Compound  Space group  Case  lab value  Theory  Remark  Result
ZrVCN  Pmma, No. 51  -  -  SevenNet-0 (machine-learned potential)  -  VRH shear modulus G 100.7 GPa; polycrystalline Young's modulus (Hill) 269.4 GPa; highest Γ-point phonon frequency of the simulation cell 753.8 cm-1; VRH Poisson's ratio 0.337; polycrystalline longitudinal elastic wave velocity v_l 7.964 km s⁻¹; polycrystalline transverse sound velocity 3.948 km s⁻¹
BaNiS3  P63/mmc  -  -  HSE06  -  mean atomic volume 21.7 Å³/atom
CuAsSe  Pnma, No. 62  -  CuAsSe (Pbcn): density = 5.5 g/cm³ (single crystal, measured density)  r²SCAN  -  D_calc 5.612 g/cm3; ⟨d_NN⟩ 2.364 Å; lattice parameter a 11.74 Å; b lattice parameter 3.935 Å; unit-cell parameter c 5.570 Å; avg. distance from Se to its 4 NNs 2.403 Å
TaCo₂  Cmmm, No. 65  -  TaCo2 (Fd-3m): volume = 12.59 Å³/atom (diffraction)  PET-OMat-S (machine-learned potential)  -  mean atomic volume 12.8 Å³/atom
V₂Ru₃Ir₃  R3̄m, No. 166  1:1 superlattice  -  HSE06  -  calculated bandgap 0.00 eV
La₂Lu₂Ge₂O  I4/mmm, No. 139  -  -  optPBE-vdW  doubtful: it includes the strain energy of another functional's geometry  formation energy from the elements -1.49 eV per atom
Fe2PtPdSiGe  P4mm  1 + 1 superlattice  -  PET-OMat-S (machine-learned potential)  -  mean atomic volume 13.7 Å³/atom
ordered AlSb₀.₅As₀.₅  P6̄m2, No. 187  1:1 superlattice  -  sX-LDA  -  DOS near E_F (about ±0.4 eV) 0.308 states/eV per atom